First-principles data

- Tl2InBr3 (space group Cmmm): PET-MAD-S 1.6 (machine-learned potential) formation energy -1.0 eV/atom
- CHfN<sub>2</sub>Zr<sub>2</sub> (space group I4/mmm, No. 139): DFT-PBEsol formation energy -1.7 eV/atom
- antifluorite Mg2Sn (space group Fm-3m), +4.5% shear strain between [001] and [110]: PET-OMAD-S (machine-learned potential) lowest optical phonon at the zone centre (negative if imaginary) 175.9 cm⁻¹
- Al<sub>2</sub>MgO<sub>4</sub> (space group Fd-3m, No. 227), on the lattice of MgGa2O4: SCAN theoretical band gap 5.3 eV
- GeZnO2 (space group P4mm): rVV10 volume 15 Å³/atom
- AlB<sub>2</sub>P<sub>3</sub> (space group Cmc2<sub>1</sub>, No. 36), at 16 GPa: DFT (r2SCAN) lattice constant a 3.234 Å, lattice constant b 17.85 Å, lattice constant c 5.326 Å, density 3.058 g/cm³, mean distance to the nearest neighbour 1.968 Å, mean distance from the P site to its first shell of neighbours 1.943 Å
- monoclinic InSe: HSE06@PBE theoretical smallest direct gap 1.589 eV [lab value: InSe (rhombohedral, R3m): smallest direct gap = 1.35 eV]
- AsGaInP (space group R3m, No. 160), +1% biaxial strain in the (0001) plane: DFT-PBE energy relative to the unstrained cell 1.804 meV/atom, mean in-plane stress, positive in tension 1.230 GPa
- Sn2PtS4Se2, sheet, -1.6% biaxial strain in its plane: PET-MAD-S 1.6 (machine-learned potential) energy relative to the unstrained cell 6.042 meV/atom, mean in-plane stress, positive in tension -1.569 N/m
- BiFe₂AlO₆ (space group R3), biaxial ε∥ = -4.5%, (0001) plane: DFT-PBE magnetic moment 0.0 μB/atom
- Cl<sub>6</sub>MnPb (space group Pmma, No. 51): rVV10 magnetic moment 0.5 μB/atom
- ReTe<sub>2</sub> (space group Pa-3, No. 205), +0.8% biaxial strain in the (110) plane: DFT-PBE magnetic moment 0.3 μB/atom
- MoS<sub>2</sub>Se<sub>6</sub>W<sub>3</sub> (space group Pm, No. 6): PBE+D3(BJ) lattice constant a 5.618 Å, lattice constant b 3.245 Å, lattice constant c 12.63 Å, density 8.553 g/cm³, mean distance to the nearest neighbour 2.469 Å, β of the conventional cell 90.03 °
- Al<sub>2</sub>GaN<sub>4</sub>Y (space group P3m1, No. 156): DFT (LDA) volume 12 Å³/atom
- wurtzite BP, -0.5% biaxial strain in the (0001) plane: DFT (LDA) lowest optical phonon at the zone centre (negative if imaginary) 218.5 cm⁻¹
- Ge<sub>2</sub>Ni<sub>3</sub>Pt<sub>3</sub>Si (space group Pm, No. 6): DFT-PBEsol density of states within about 0.2 eV of the Fermi level 0.259 states/eV per atom
- ZrS2 (space group P63mc): PBE+D3(BJ) bulk modulus 39 GPa [lab value: ZrS2 (P-3m1): bulk modulus = 32.7 GPa (powder, synchrotron XRD without pressure medium)]
- NbS<sub>8</sub>VW<sub>2</sub> (space group P3m1, No. 156), +0.75% biaxial strain in the (0001) plane: PBE+D3(BJ) theoretical band gap 0.0 eV
- rock-salt LaAs (space group Fm-3m): DFT-PBE (remark: doubtful) density of states within about 0.2 eV of the Fermi level 0.103 states/eV per atom
- CoFeMnNi<sub>5</sub> (space group Pmm2, No. 25), +3.6% biaxial strain in the (001) plane: DFT-PBEsol density of states within about 0.2 eV of the Fermi level 0.826 states/eV per atom, spin polarisation near the Fermi level -20.09 %, largest spin moment on one atom 3.165 μB, energy relative to the unstrained cell 19.38 meV/atom, mean in-plane stress, positive in tension 7.131 GPa
- Ba<sub>2</sub>FeO<sub>6</sub>Ta (space group P4/mmm, No. 123): PET-OMat-S (machine-learned potential) (remark: not the ground state) volume 14 Å³/atom
- ordered Ba₀.₅Ca₀.₅SnO₃ (space group P4/mmm): DFT-PBE density 6.036 g/cm³, mean distance to the nearest neighbour 2.219 Å, lattice constant a 4.128 Å, lattice constant c 8.247 Å, mean distance from the Sn site to its 6 nearest neighbours 2.064 Å
- quartz (O<sub>2</sub>Si) (space group P3<sub>1</sub>21, No. 152), +1.5% biaxial strain in the (0001) plane: PET-OMAD-S (machine-learned potential) lowest optical phonon at the zone centre (negative if imaginary) 113.2 cm⁻¹
- rock-salt SnTe (space group Fm-3m, No. 225): PBE+SOC volume 33 Å³/atom [lab value: volume = 31.55 Å³/atom (diffraction)]
- Ga<sub>3</sub>N<sub>4</sub>Y (space group Pm-3m, No. 221): DFT-PBE volume 11 Å³/atom
- GeMg<sub>2</sub>O<sub>4</sub>Zn (space group P4mm, No. 99), on the lattice of Mg2CdZnO4: SevenNet-l3i5 (machine-learned potential) lowest optical phonon at the zone centre (negative if imaginary) -223.8 cm⁻¹
- NiPt<sub>2</sub>Si<sub>4</sub>Ti (space group Pm, No. 6), -2% biaxial strain in the (010) plane: DFT-PBE theoretical band gap 0.0 eV
- anatase HfO<sub>2</sub> (space group I4<sub>1</sub>/amd, No. 141): MACE-MPA-0+D3(BJ) (machine-learned potential) (remark: without LO-TO splitting) highest zone-center phonon 581 cm-1 [lab value: HfO2 (P21/c): highest zone-centre phonon = 773 cm⁻¹ (Raman scattering)]
- magnesium copper oxide (MgCuO₂) (space group P3m1): r²SCAN+rVV10 magnetic moment 0.2 μB/atom
- GaMg<sub>2</sub>Tl (space group F-43m, No. 216): DFT-PBEsol (remark: doubtful) mean Fermi velocity 9.931 10⁵ m/s
- Fe2Cu2InAl (space group P-6m2), on the lattice of Pt2Cu2InAl: DFT-PBE mean distance to the nearest neighbour 2.477 Å, mean distance from the Fe site to its 14 nearest neighbours 2.849 Å
- IrNb (space group Pmma, No. 51), on the lattice of WIr: DFT-PBE density of states within about 0.2 eV of the Fermi level 0.925 states/eV per atom